Crystal	Symmetry	Case	Method	Volume [Å3/atom]	observed
Cd3Mg2S2Te3	Imm2, #44	-	PET-MAD-S 1.6+D3(BJ) (machine-learned potential)	30	-
intermetallic Hf2Co3Al	R-3m, #166	-	AM05	14	-
SnGeAs2	I-42d	-	MS1	25	-
barium beryllium nitride (Ba2BeN2)	I4/mmm, #139	-	PBEsol+D3(BJ)	19	-
Sn3TaS5Te3	Pm, #6	-	rVV10	28	-
delafossite GaAgO2	R-3m, #166	at 10 GPa	PET-OMat-S (machine-learned potential)	12	GaAgO2 (Pna21) at ambient pressure: volume = 13.59 Å³/atom (293 K, diffraction)
MgK2H3F	Immm, #71	at 1.5 GPa	r2SCAN+D4	15	-
Tl2Au2Se3S	Amm2	+2.4% uniaxial strain along [010]	HISS	28	-